Calculated properties

C20H10N4Se2 [P-1] by r2SCAN+D3(BJ) => calculated band gap 0.00 eV
Fe2CoSi [Fm-3m] by LDA => calculated band gap 0.00 eV
Ta2O5 [Pmmn] by HSE06 => calculated band gap 3.58 eV; vs measured: Ta2O5 (phase not stated): band gap = 4.0 eV (approximate)
Sn3Ba8GeP8 [P1], (001) in-plane biaxial strain of -1.6% by HSEsol => calculated band gap 0.76 eV
SnZn3Ru4 [I4/mmm] by HSE06 => calculated band gap 0.00 eV
C4H6N2S2Ge [Pmmn] by HISS => calculated band gap 5.14 eV
Pt2Ni2CoRh [Cm] by PBEsol+DMFT => calculated band gap 0.00 eV
MoRh8 [I4/mmm] by PBEsol+DMFT => calculated band gap 0.00 eV
La2Hf2O5Se2 [I4/mmm], -1.5% biaxial strain in the (001) plane by revTPSS => calculated band gap 1.75 eV
SiGe [P-6m2], -0.75% biaxial strain in the (10-10) plane by TASK => calculated band gap 0.90 eV; vs measured: Si0.5Ge0.5 (alloy, amorphous): optical gap = 1.45 eV (film, hydrogenated a-Si,Ge:H, about 50 at.% Ge, glow discharge, Tauc plot)
MnCN2 [P6_3/mmc] by HSE06 (remark: not the ground state) => calculated band gap 2.58 eV; vs measured: MnCN2 (R-3m): band gap = 3.4 eV (powder, 295 K, N K-edge X-ray emission and absorption)
ordered Mo0.5W0.5Si2 [P4/nmm], (001) in-plane biaxial strain of +2% by HSE06 => calculated band gap 0.00 eV